Zn(IO3)2 (space group P3) by HSE06 => calculated band gap 4.56 eV [experiment: Zn(IO3)2 (P21): optical gap 3.9 eV (at room temperature, by optical absorption)]
antiperovskite Li3HS by HSE06 => calculated band gap 5.29 eV
Si2OI2 (space group C2/m) by r2SCAN+D4 => calculated band gap 0.65 eV
SiClF2 (space group P-1) by HSE06 => calculated band gap 2.89 eV
BaIF (space group Pnma) by HSE06 => calculated band gap 5.54 eV
ordered K1.5Na0.5PO3F (space group P-3m1) by r2SCAN+rVV10 => calculated band gap 5.45 eV
PbHgO3 (space group R-3c) by HSE06 => calculated band gap 0.00 eV
TlAlV2O8 (space group C2/m) by HSE06 => calculated band gap 3.53 eV
Cs2TlScI6 (space group Fm-3m) by HSE06 => calculated band gap 3.44 eV
CsPdBr3 (space group Immm) by r2SCAN+rVV10 => calculated band gap 1.26 eV
TaBO4 (space group I41/amd) by DD-r2SCANH with spin-orbit coupling => calculated band gap 5.96 eV
HgAsO3 (space group P-31m) by HSE06+D3 => calculated band gap 2.73 eV